At the GGA-PBE level, AuTe2I (Pmma) (+1.5% uniaxial strain along [001]) shows an atomic volume of 32.5 Å³ per atom. In the lab, unstrained AuTe2I (Pmma) shows a volume of 30.24 Å³/atom (diffraction).
According to GGA-PBEsol, Zr4Al2SbP (Pm) (+3% biaxial strain in the (001) plane, other dimensions held) has a D(E) averaged from about 0.2 eV below to about 0.2 eV above E_F of 0.354 states/eV per atom, a strain energy per atom of 28.62 meV per atom and a ⟨σ_∥⟩ (tension positive) of 7.524 GPa.
At the GGA-PBE level, MgCdZn4S6 (R3m) (+1% biaxial strain in the (11-20) plane) shows a theoretical E_gap of 1.73 eV.
According to PBE+D3(BJ), γ-GaSe (R3m) (+1% biaxial strain in the (0001) plane) has an atomic volume of 24.7 Å³ per atom. As measured, unstrained GaSe (P63/mmc) has a volume of 24.13 Å³/atom (diffraction).
According to GFN1-xTB (tight binding), TaW3S8 (Cm) (+2% biaxial strain in the (100) plane, other dimensions held) has a theoretical E_gap of 0.00 eV.
At the GGA-PBEsol level, Ir3Al (Pm-3m) shows an atomic volume of 13.9 Å³ per atom.
At the SevenNet-l3i5 (machine-learned potential) level, Hf3TiO8 (Amm2) shows an atomic volume of 11.0 Å³ per atom.
At the PBE+D3(BJ) level, Sn4S7Se (Cm) (+2% uniaxial strain along [001]) shows a strain energy per atom of 2.996 meV per atom and a longitudinal stress in uniaxial tension (+) or compression (−) of 2.108 GPa.
At the GGA-PBEsol level, GeSi2O6 (C222) shows an atomic volume of 14.7 Å³ per atom.
At the PBE+D3(BJ) level, Mo3ReS7Se (P3m1) (+2% biaxial strain in the (0001) plane) shows a theoretical E_gap of 0.00 eV.
According to GGA-PBEsol, brannerite-type CdV2O6 (+3% biaxial strain in the (010) plane) has a longest V–X distance (X = first-shell neighbor) of 1.842 Å and an ε_zz (z normal to the (010) plane) of -1.805 %.
According to GGA-PBEsol, Ru5CuAl6 (Cmmm) (-3.6% uniaxial strain along [001], other dimensions held) has a D(E) averaged from about 0.4 eV below to about 0.4 eV above E_F of 0.483 states/eV per atom and a longitudinal stress in uniaxial tension (+) or compression (−) of -13.20 GPa.
At the GGA-PBEsol level, Al4PAs3 (P-43m) (-1% uniaxial strain along [001]) shows a lowest optical phonon frequency at Γ (imaginary shown as negative) of 93.37 cm⁻¹.
According to PET-MAD-S 1.6 (machine-learned potential), NaLiClI (P4/mmm) has an atomic volume of 25.1 Å³ per atom.
At the r²SCAN level, tetragonal BaTiO3 (P4mm) (+1% biaxial strain in the (100) plane) shows a cell length c of 4.155 Å, a calculated density of 5.889 g/cm^3, an average nearest-neighbour interatomic distance of 2.083 Å, a shortest O–neighbor distance in the first coordination shell of 1.812 Å, a longest O–X distance (X = first-shell neighbor) of 2.013 Å and an ε_zz (z normal to the (100) plane) of -0.697 %. In experiments on unstrained BaTiO3 (P4mm), the density is 5.9 g/cm³ (single crystal, given as specific gravity). In experiments on unstrained BaTiO3 (tetragonal perovskite, P4mm), a = 3.992, c = 4.032 Å.
At the rSCAN level, K2PdF4 (I4/mmm) shows a D(E) averaged from about 0.2 eV below to about 0.2 eV above E_F of 0.249 states/eV per atom.